Formula	Symmetry	System	Method	Result	expt.
Sr2HfZrO6	P4/mmm, #123	at 6 GPa	DFT-PBEsol	unit-cell parameter a 5.760 Å; unit-cell parameter c 4.073 Å; density ρ 6.648 g/cc; average distance from each atom to its closest neighbor 2.202 Å; average distance from the Zr site to its 6 nearest neighbors 2.040 Å	-
cubic perovskite SrSnO3	-	-	DFT (r2SCAN)	unit-cell parameter a 4.067 Å; density ρ 6.278 g/cc; average distance from each atom to its closest neighbor 2.202 Å; d_min(Sr–first shell) 2.876 Å; longest Sr–X distance (X = first-shell neighbor) 2.876 Å	SrSnO3 (perovskite, Pnma): density 6.434 g/cm³ (from unit-cell volume)
Pb2HfTiO6	I4mm, #107	-	DFT-PBEsol	unit-cell parameter a 5.656 Å; unit-cell parameter c 8.186 Å; density ρ 9.343 g/cc; average distance from each atom to its closest neighbor 2.059 Å	-
M-GdNbO4	-	-	PBE+U	unit-cell parameter a 7.264 Å; cell parameter along the b axis 11.28 Å; unit-cell parameter c 5.200 Å; β (conventional cell) 132.0 °	b = 11.09 Å (diffraction, on the paper's own axes)
ScNiO3	Pnma, #62	-	PBE+U	unit-cell parameter a 5.361 Å; cell parameter along the b axis 8.001 Å; unit-cell parameter c 5.327 Å	-
Mg2CdFeO4	P4/mmm, #123	at 7.5 GPa	DFT-PBEsol	unit-cell parameter a 3.936 Å; unit-cell parameter c 5.650 Å; density ρ 5.329 g/cc; average distance from each atom to its closest neighbor 2.081 Å; d_min(Mg–first shell) 2.422 Å; longest Mg–X distance (X = first-shell neighbor) 2.423 Å	-
Ag2CuSn	Pm, #6	-	DFT-PBEsol	unit-cell parameter a 5.051 Å; cell parameter along the b axis 4.577 Å; unit-cell parameter c 5.817 Å; density ρ 9.829 g/cc; average distance from each atom to its closest neighbor 2.796 Å; β (conventional cell) 90.25 °	-
VN	P4/nmm	at 2 GPa	DFT-PBE	unit-cell parameter a 2.872 Å; unit-cell parameter c 4.217 Å; density ρ 6.200 g/cc; average distance from each atom to its closest neighbor 2.040 Å; d_min(N–first shell) 2.040 Å; longest N–X distance (X = first-shell neighbor) 2.166 Å	VN (cubic, Fm-3m) at ambient pressure: density 6.11 g/cm³
HfZrO4	I41/a, #88	-	DFT-PBEsol	unit-cell parameter a 5.048 Å; unit-cell parameter c 10.31 Å; density ρ 8.439 g/cc; average distance from each atom to its closest neighbor 2.060 Å; d_min(Zr–first shell) 2.078 Å; longest Zr–X distance (X = first-shell neighbor) 2.078 Å	-
HfZr2TiN4	Pmm2	+0.75% uniaxial strain along [100]	DFT-PBE	unit-cell parameter a 3.210 Å; cell parameter along the b axis 4.509 Å; unit-cell parameter c 6.357 Å; density ρ 8.390 g/cc; average distance from each atom to its closest neighbor 2.226 Å; d_min(Ti–first shell) 2.194 Å	-
In2GaAlN4	Cm, #8	+2% uniaxial strain along [100]	DFT-PBE	unit-cell parameter a 12.61 Å; cell parameter along the b axis 3.348 Å; unit-cell parameter c 5.871 Å; density ρ 5.832 g/cc; average distance from each atom to its closest neighbor 1.995 Å; d_min(Ga–first shell) 1.935 Å	-
NaScF4	P-6, #174	+1% biaxial strain in the (11-20) plane	DFT (r2SCAN)	unit-cell parameter a 5.834 Å; unit-cell parameter c 6.552 Å; density ρ 3.752 g/cc; average distance from each atom to its closest neighbor 2.181 Å; d_min(F–first shell) 2.129 Å; longest F–X distance (X = first-shell neighbor) 2.716 Å	-
Ga4Al4P3As5	Pm, #6	-0.8% uniaxial strain along [010]	DFT-PBEsol	unit-cell parameter a 6.840 Å; cell parameter along the b axis 3.909 Å; unit-cell parameter c 12.98 Å; density ρ 4.089 g/cc; average distance from each atom to its closest neighbor 2.394 Å; d_min(P–first shell) 2.364 Å	-
TiCrAlC	P63mc, #186	-	DFT-PBE	unit-cell parameter a 2.943 Å; unit-cell parameter c 13.21 Å; density ρ 4.655 g/cc; average distance from each atom to its closest neighbor 2.181 Å	-
Si4CSn3	Pm	+2.4% uniaxial strain along [100]	DFT (r2SCAN)	unit-cell parameter a 5.784 Å; cell parameter along the b axis 3.848 Å; unit-cell parameter c 7.973 Å; density ρ 4.496 g/cc; average distance from each atom to its closest neighbor 2.247 Å; d_min(Si–first shell) 1.912 Å	-
LiF2H	R-3m, #166	-2% biaxial strain in the (0001) plane	DFT-PBE	unit-cell parameter a 2.970 Å; unit-cell parameter c 13.33 Å; density ρ 2.248 g/cc; average distance from each atom to its closest neighbor 1.366 Å; d_min(Li–first shell) 2.023 Å; longest Li–X distance (X = first-shell neighbor) 2.023 Å	unstrained LiF2H (CsCl2I type, R-3m): a = 3.003, c = 13.186 Å; unstrained LiF2H (R-3m): density 2.22 g/cm³
orthorhombic Cu2GeSe3	-	-	DFT (r2SCAN)	unit-cell parameter a 3.986 Å; cell parameter along the b axis 11.73 Å; unit-cell parameter c 5.541 Å; density ρ 5.600 g/cc; average distance from each atom to its closest neighbor 2.386 Å; d_min(Se–first shell) 2.375 Å	a = 5.589, c = 5.485 Å (298 K, on the paper's own axes), density 5.57 g/cm³
SiC	Pmma	at 4 GPa	DFT (r2SCAN)	unit-cell parameter a 2.587 Å; cell parameter along the b axis 3.407 Å; unit-cell parameter c 4.728 Å; density ρ 3.196 g/cc; average distance from each atom to its closest neighbor 1.751 Å; d_min(C–first shell) 1.563 Å	SiC (phase not stated) at ambient pressure: density 3.2 g/cm³ (fiber)
TaNb3C4	Pmmm, #47	-1.5% uniaxial strain along [001]	DFT (r2SCAN)	unit-cell parameter a 3.184 Å; cell parameter along the b axis 4.489 Å; unit-cell parameter c 6.238 Å; density ρ 9.457 g/cc; average distance from each atom to its closest neighbor 2.222 Å; d_min(Nb–first shell) 2.216 Å	-
Ge2Al2Te5	P-3m1, #164	+1.2% biaxial strain in the (0001) plane	rev-vdW-DF2	unit-cell parameter a 4.153 Å; unit-cell parameter c 16.68 Å; density ρ 5.577 g/cc; average distance from each atom to its closest neighbor 2.873 Å; d_min(Te–first shell) 2.748 Å; longest Te–X distance (X = first-shell neighbor) 3.025 Å	-
SnSiGe2	R3m, #160	-2.4% uniaxial strain along [0001]	DFT-PBEsol	unit-cell parameter a 4.138 Å; unit-cell parameter c 39.57 Å; density ρ 4.960 g/cc; average distance from each atom to its closest neighbor 2.459 Å; d_min(Sn–first shell) 2.566 Å; longest Sn–X distance (X = first-shell neighbor) 2.614 Å	-
MgCd3Zn2S6	P3m1, #156	+1.5% uniaxial strain along [1-100]	DFT-PBE	unit-cell parameter a 4.077 Å; unit-cell parameter c 19.88 Å; density ρ 4.018 g/cc; average distance from each atom to its closest neighbor 2.453 Å; d_min(Mg–first shell) 2.459 Å; longest Mg–X distance (X = first-shell neighbor) 2.474 Å	-
C15 TaV2	Fd-3m	+0.8% uniaxial strain along [111]	DFT-PBEsol	unit-cell parameter a 7.055 Å; density ρ 10.70 g/cc; average distance from each atom to its closest neighbor 2.631 Å; d_min(Ta–first shell) 2.915 Å; longest Ta–X distance (X = first-shell neighbor) 3.076 Å; mean ε_trans -0.337 %	unstrained TaV2 (MgCu2 type, Fd-3m): a = 7.16 Å (neutron diffraction)
Li2Fe3SbO8	Cc, #9	-	PBE+U	unit-cell parameter a 6.001 Å; cell parameter along the b axis 10.38 Å; unit-cell parameter c 9.731 Å; β (conventional cell) 90.00 °	-